DFT results

Compound  Space group  Case  Method  Remark  Result  measured
Ga3Al2P2Sb3  R3m  -  HSE06  -  calculated minimum direct band gap 0.769 eV  -
Ga4AlBN6  R3  at 2 GPa  HSE06  without LO-TO splitting  highest phonon wavenumber at q = 0 (without LO–TO splitting) 818 cm⁻¹  -
bcc Sr  -  -  PBEsol  -  mean atomic volume 50.9 A^3/atom  Sr (Fm-3m): volume 56.32 Å³/atom (diffraction)
Ru₃As₂  P-3m1  -  MACE-MPA-0 (machine-learned potential)  -  mean atomic volume 15.5 A^3/atom  -
Li2CdSiSe3Te  Cm  -  optB88-vdW  -  calculated energy gap 1.34 eV  -
AuBeAs  P63mc  -  BEEF-vdW  -  lowest zone-center optical phonon frequency (negative if imaginary) 46.56 cm⁻¹  -
Rb2S  P42/mnm  -  DD-r²SCANH  -  calculated minimum direct band gap 3.269 eV  -
Sc₂Al₃  P4/m  -  rSCAN  -  formation enthalpy -0.48 eV per atom  -
CsAgO₂  C2/c  -  HISS+SOC  -  calculated energy gap 3.80 eV  -
VInPF6  P3  -  PBEsol  -  bulk modulus 5 GPa  -
Sn2Ge3C  P3m1  +1.2% biaxial strain in the (10-10) plane  MS0  -  average DOS within approximately ±0.2 eV of the Fermi level 0.105 states/eV per atom  -
HfTaSi₂C₄  P3m1  -  MS-PBEl  -  average DOS within approximately ±0.2 eV of the Fermi level 0.258 states/eV per atom  -
WTa₂VC₃  R3m  -  r2SCAN  -  average DOS within approximately ±0.2 eV of the Fermi level 0.403 states/eV per atom  -
CaLaPtCu  Amm2  -  r²SCAN+rVV10  -  formation enthalpy -0.65 eV per atom  -
Al₂Ga₂GeO₈  C2/m  -  PBEsol  -  hole eff. mass (directional harmonic avg.) 3.550 m0; modulus of rigidity (Hill average) 83.82 GPa; Hill-averaged Young's modulus 216.7 GPa; maximum zone-centre phonon frequency ω_max of the modelled cell 855.2 cm⁻¹; ΔE_mix vs. C2/m Ga₄GeO₈ and C2/m Al₄GeO₈ 16.80 meV atom⁻¹; Poisson's ratio (Voigt–Reuss–Hill average) 0.293  -
Sr₂AuZn  R3m  -  HSE06  -  formation enthalpy -0.45 eV per atom  -
BaCa8P6  R-3  -  MACE-MPA-0 (machine-learned potential)  -  modulus of rigidity (Hill average) 22.81 GPa; Hill-averaged Young's modulus 58.04 GPa; elastic tensor component C11 78.21 GPa; elastic tensor component C12 34.30 GPa; elastic tensor component C13 28.28 GPa; elastic tensor component C33 52.97 GPa  -
Ba₂H₃Br  P-3m1  +4.5% [11-20]/[1-100] shear strain  mTASK  -  calculated energy gap 5.18 eV  -
ZrWN  Imma  -  PBEsol  -  longitudinal sound velocity vl (polycrystalline) 5.833 km s⁻¹; aggregate shear-wave velocity VS 3.116 km s⁻¹; Debye temperature ΘD from the average sound velocity 437.6 K  -
In₃B₂P₄Sb  R3m  -  LDA  -  calculated energy gap 0.00 eV  -
uzonite (As₄S₅)  -  pressurized to 2 GPa  HSE06+D3(BJ)  -  mean atomic volume 21.7 A^3/atom  As4S5 (P21/m) at ambient pressure: volume 25.16 Å³/atom (diffraction)
Ba₂P  I4₁/amd  -  PBEsol  -  lowest zone-center optical phonon frequency (negative if imaginary) 41.96 cm⁻¹  -
Cu₂MgSnSSe₃  Cm  -  MACE-MPA-0 (machine-learned potential)  without LO-TO splitting  highest phonon wavenumber at q = 0 (without LO–TO splitting) 293 cm⁻¹  -
Al5P3As2  R3m  +2.4% biaxial strain in the (0001) plane  HSE06  -  calculated minimum direct band gap 2.739 eV  -
PbZn₃TeS₃  Pm  -  MACE-MPA-0 (machine-learned potential)  -  mean atomic volume 25.3 A^3/atom  -
Ba₃Ga₃Ge₂SbO₁₄  P321  -  HSE06  -  mean atomic volume 14.6 A^3/atom  -
Sr5MgSeS5  Cm  -  HSE06  -  calculated energy gap 3.42 eV  -
RhPdO₂  R-3m  ε_[11-20] = -1%, uniaxial  OFR2  -  calculated energy gap 0.00 eV  unstrained RhPdO2 (R-3m): band gap 0 eV (metallic, no gap)
Zn₂SnSiN₄  I-4  (001) in-plane biaxial strain of -2%  r2SCAN  -  total energy per atom referenced to zero strain 6.875 meV atom⁻¹; avg. in-plane stress (+ = tension) -4.801 GPa  -
SnGeSi₄  P3m1  -  PBEsol  -  formation enthalpy 0.10 eV per atom  -
Ti₂Co  I4/mmm  pressurized to 2 GPa  r2SCAN  -  magnetization M 0.18 μB per atom  -
V₄CrNi  P4/mmm  -  SCAN+rVV10  -  mean atomic volume 12.2 A^3/atom  -